According to HSE06 hybrid DFT, holmium gallium oxide (HoGaO3) [Pnma, orthorhombic] (remark: 4f levels left out) has a calculated least direct gap of 5.81 eV. According to HSE06 hybrid DFT, ordered GeTe0.5S0.5 [P21/m, monoclinic] has a calculated least direct gap of 1.14 eV and a calculated band gap with spin-orbit coupling of 0.83 eV. At the HSE06 hybrid DFT level, ordered CaTe0.75S0.25 [P-43m, cubic] shows a calculated least direct gap of 3.32 eV and a calculated band gap with spin-orbit coupling of 3.07 eV. At the HSE06 hybrid DFT level, hexagonal zinc indium sulfide [P63mc, hexagonal] shows a calculated least direct gap of 1.08 eV. When ZnIn2S4 (P63mc) is measured, the band gap is 2.4 eV (hexagonal, powder, UV-vis diffuse reflectance).